Simulation summary

compound, space group, experiment, theory, result
Magnéli phase V₄O₇, -, -, vdW-DF-cx, magnetic moment 0.55 μB/atom
magnesiochromite (MgCr₂O₄), -, "formation enthalpy -2.6408 eV/atom (picrochromite, 298.15 K)", SCAN, formation energy -2.73 eV atom⁻¹
BaPd(IO3)4, P1, band gap 1.97 eV (UV-vis diffuse reflectance), HSE06+D3, calculated minimum direct band gap 4.02 eV
GaN, -, "formation enthalpy -37.7 kcal/mol (standard heat of formation extracted from N2 equilibrium pressure curve, equilibrium N2 pressure)", vdW-DF3-opt2, formation energy -0.59 eV atom⁻¹